Sn₂BiKO₆ (space group P4mm)
functional: DFT (r2SCAN)
mass per unit volume: 7.058 g/cm³
mean nearest-neighbor separation: 2.141 Å
unit-cell parameter a: 5.812 Å
unit cell dimension c: 4.050 Å
mean bond length between the Sn site and its 5 nearest neighbours: 2.051 Å

Bi₃Sc₂Sb₃S₁₂ (space group R3)
functional: rev-vdW-DF2
remark: doubtful: it includes the strain energy of another functional's geometry
formation enthalpy: -0.78 eV atom⁻¹

Be₄SiC₃N₈ (space group C2)
functional: DFT-PBEsol
S-wave velocity of the polycrystalline material: 3.653 km s⁻¹
elastic-constant Debye temperature TD: 572.7 K

Ti₆O (space group P-31m), -1% isotropic strain within the (11-20) plane
functional: hybrid DFT (HSE06)
volume: 14.8 Å3/atom
observed: unstrained Ti6O (P-31m): volume 15.43 Å³/atom (diffraction)

ScTaO4 (space group P21/c)
functional: PET-OMAD-S (machine-learned potential)
bulk modulus: 200 GPa

Mg5S4Se (space group R3m)
functional: hybrid DFT (HSE06)
volume: 23.4 Å3/atom

PbSrLi₂P₂ (space group P-3m1)
functional: SevenNet-l3i5 (machine-learned potential)
remark: without LO-TO splitting
top zone-centre optical mode: 332 1/cm

PtRhMo₂ (space group P4/mmm)
functional: vdW-DF2
theoretical E_gap: 0.00 eV

K2Li4BiAs (space group Pmm2)
functional: DFT-PBEsol
longitudinal wave velocity of the polycrystalline aggregate: 3.270 km s⁻¹
S-wave velocity of the polycrystalline material: 1.909 km s⁻¹
elastic-constant Debye temperature TD: 214.0 K

HgCu₂Zr (space group Fm-3m)
functional: hybrid DFT (HSE06)
formation enthalpy: -0.20 eV atom⁻¹

ordered Ba₀.₅Ca₀.₅ (space group P6₃/mmc)
functional: DFT (r2SCAN)
phonon-limited basal-plane resistivity at 300 K: 58.93 μΩ cm
ρph(300 K) along c: 68.78 μΩ cm
electron-phonon coupling strength λ: 0.267
300 K electron mean free path: 6.244 nm

PbNi₅ (space group Cmmm), using the Ni₅Ge cell parameters
functional: DFT (r2SCAN)
theoretical E_gap: 0.00 eV